When Br2 P1 in P-1 is calculated with vdW-DF-C09, the volume is 27.7 Å³ per atom.

When VGa2 intermetallic in P6222 is calculated with HSE12, the volume is 14.8 Å³ per atom.

We ran rev-vdW-DF2 on CaLaY2Te4 (calcium lanthanum yttrium telluride) in P2/m (-0.8% strain applied along the [001] axis) and found that its volume is 31.0 Å³ per atom.

Experimentally, PuRh3 (Pm-3m) has a volume of 16.51 Å³/atom (diffraction). We ran r2SCAN meta-GGA on PuRh3 in Pm-3m and found that its volume is 15.6 Å³ per atom.

We ran GGA-PBEsol on TiCo in Pm-3m (-1.2% uniaxial strain along [111]) and found that its volume is 12.6 Å³ per atom.

Experiment gives GaAs (F-43m) a volume of 22.59 Å³/atom (diffraction). We ran OFR2 on rock salt GaAs in Fm-3m and found that its volume is 18.6 Å³ per atom.

We ran GGA-PBEsol on V6WPd intermetallic in I4/mmm and found that its volume is 13.4 Å³ per atom.

We ran GGA-PBEsol on Ba3Ni2O5 in Immm and found that its volume is 15.5 Å³ per atom.

When Tl2MnF6 (thallium manganese fluoride) in P-3m1 is calculated with CHGNet 0.3.0 (machine-learned potential), the volume is 16.6 Å³ per atom.

When C2H9N4O4P (Cc) at ambient pressure is measured, the volume is 9.31 Å³/atom (293 K, diffraction). We ran r²SCAN+D4 on C2H9N4O4P in Cc (under 2 GPa pressure) and found that its volume is 8.1 Å³ per atom.

We ran HSE06 hybrid DFT on Pd2NiSi4 (palladium nickel silicide) in C2/m (-0.8% strain applied along the [100] axis) and found that its volume is 14.6 Å³ per atom.

We ran DFT-LDA on Ta3AgAu2Zn6 in Cmmm and found that its volume is 14.9 Å³ per atom.

When Ag3CuSe2 (silver copper selenide) in R32 (-0.5% biaxial strain parallel to (11-20)) is calculated with BEEF-vdW, the volume is 22.6 Å³ per atom.

When O6 Ru1 Sr1 Te1 in P312 (-2.25% biaxial strain parallel to (0001)) is calculated with r2SCAN meta-GGA, the volume is 13.9 Å³ per atom.

We ran GGA-PBEsol on B1 Pt4 Si1 in C2/m and found that its volume is 14.0 Å³ per atom.

We ran Stillinger-Weber (force field) on Cd5Hg3Se6Te2 in R3m (+0.75% uniaxial strain along [1-100]) and found that its volume is 29.4 Å³ per atom.

When Mg2Y3 intermetallic in P4/mmm (under 6 GPa pressure) is calculated with GGA-PBEsol, the volume is 24.4 Å³ per atom.

Experiment gives unstrained C20H16Br2 (P-1) a volume of 10.60 Å³/atom (133 K, diffraction). We ran rVV10 on C20H16Br2 in P-1 (-1.6% biaxial strain parallel to (001)) and found that its volume is 10.0 Å³ per atom.

When Pd5Ag intermetallic in P4/mmm is calculated with EAM (force field), the volume is 15.1 Å³ per atom.

When Mo (Im-3m) is measured, the volume is 15.59 Å³/atom (diffraction). We ran DFT-LDA on Mo in Fm-3m and found that its volume is 15.2 Å³ per atom.

When Nb1 Se7 Te1 W3 in P3m1 (-1.5% strain applied along the [1-100] axis) is calculated with r²SCAN+D3(BJ), the volume is 21.3 Å³ per atom.

When VPd5 intermetallic in Cmmm (-1.6% biaxial strain parallel to (100)) is calculated with PET-OMat-S (machine-learned potential), the volume is 14.7 Å³ per atom.

We ran PET-OMAD-S (machine-learned potential) on YSc2Hf3N6 in C2/m (+2% biaxial strain in the (010) plane) and found that its volume is 12.1 Å³ per atom.

We ran HSE06 hybrid DFT on TaRh5 in Cmmm (-0.5% biaxial strain in the (010) plane) and found that its volume is 14.0 Å³ per atom.

We ran MACE-MPA-0+D3(BJ) (machine-learned potential) on C18H12Br4 in P-1 (under 8 GPa pressure) (remark: doubtful: it relaxed to a cell whose proportions differ from the given one's by over 8%) and found that its volume is 10.2 Å³ per atom.

When As3 Ga1 In7 N5 in P3m1 is calculated with r2SCAN meta-GGA, the volume is 19.2 Å³ per atom.

We ran GGA-PBEsol on Ge10 Pb1 Sn5 in P3m1 (-1% biaxial strain parallel to (0001)) and found that its volume is 27.0 Å³ per atom.

When Zr2HgSn intermetallic in P4/mmm is calculated with GGA-PBEsol, the volume is 21.0 Å³ per atom.

In experiments on TiSb (P63/mmc), the volume is 22.91 Å³/atom (diffraction). We ran PET-OMat-S (machine-learned potential) on TiSb in P213 and found that its volume is 19.8 Å³ per atom.

We ran PET-MAD-S 1.6 (machine-learned potential) on Mg4Sn3GeP8 in P1 and found that its volume is 24.5 Å³ per atom.

We ran r2SCAN meta-GGA on Ca3 Lu1 N1 P2 in Immm and found that its volume is 21.7 Å³ per atom.

Measurements on IrSe2 (Pnma) find a volume of 19.35 Å³/atom (diffraction). When IrSe2 (iridium selenide) in P42/mnm is calculated with TM, the volume is 20.5 Å³ per atom.